| Compound | Space group | Case | Functional | Remark | Result | expt. |
|---|---|---|---|---|---|---|
| monoclinic ZrO2 | P2_1/c, No. 14 | - | rigid-ion Morse (force field) | - | volume 12 Å³ per atom | volume = 11.70 Å³/atom (diffraction) |
| MgPd2Sn | Fm-3m | - | DFT-PBEsol | without LO-TO splitting | top optical phonon 249 cm⁻¹ | - |
| orthorhombic VO2At | Cmcm, No. 63 | in the unit cell of TaO2At | rVV10 | - | lowest optical phonon at the zone centre (negative if imaginary) -558.9 cm⁻¹ | - |
| rhombohedral Sn2Ge3S2Se3 | R3m, No. 160 | - | DFT-HSE06 | - | computed smallest direct gap 0.508 eV | - |
| rhombohedral InB4NAs4 | R3m, No. 160 | +1.2% biaxial strain parallel to (10-10) | DFT-r2SCAN | - | computed band gap 0.3 eV | - |
| tetragonal LiFeBr4 | I-4, No. 82 | - | DFT-r2SCAN | without LO-TO splitting | top optical phonon 303 cm⁻¹ | - |
| Hf2ZrSeTe5 | P3m1 | - | r2SCAN+D3(BJ) | - | volume 30 Å³ per atom | - |
| tetragonal Zr2TiSn | P4/mmm, No. 123 | - | HSE12s | - | computed band gap 0.0 eV | - |
| tetragonal NbMoW2 | P4/mmm, No. 123 | - | DFT-r2SCAN | - | volume 16 Å³ per atom | - |
| rhombohedral Pb3CdS2Se2 | R3m, No. 160 | [11-20], [1-100] shear strain component = +3.6% | DD-r2SCANH | - | computed smallest direct gap 1.206 eV | - |
| trigonal Sn3Pt2S8Se2 | P3m1, No. 156 | -0.5% strain applied along the [11-20] axis | rVV10 | without LO-TO splitting | top optical phonon 331 cm⁻¹ | - |
| cubic Be4SeO7 | F-43m, No. 216 | in the unit cell of Be4TeO7 | B1WC | - | computed band gap 1.2 eV | - |
| monoclinic Ag2CO3 | - | under 12 GPa | DFT-r2SCAN | - | lattice constant a 2.920 Å; lattice constant b 9.407 Å; lattice constant c 4.738 Å; density 7.047 g/cm³; mean distance to the nearest neighbour 1.595 Å; shortest distance from O to its first shell of neighbours 1.278 Å | Ag2CO3 (P21/m): a = 4.852, b = 9.549, c = 3.254 Å (295 K, synchrotron X-ray powder diffraction, on the paper's own axes); Ag2CO3 (monoclinic, P21/m) at ambient pressure: density = 6.077 g/cm³ (293 K) |
| orthorhombic Mg3RhGa2 | Immm, No. 71 | +2% [100] uniaxial strain, lateral dimensions fixed | r2SCAN+SOC | - | computed band gap 0.0 eV | - |
| rhombohedral BaTiF6 | R-3m, No. 166 | -1.2% strain applied along the [11-20] axis | DFT-PBEsol | - | energy relative to the unstrained cell 0.465 meV/atom; uniaxial stress, positive in tension -0.888 GPa | - |
| monoclinic MgCu2SiSeTe3 | Cm, No. 8 | - | mBEEF | - | hole mass (harmonic mean over directions) 0.350 m_e | - |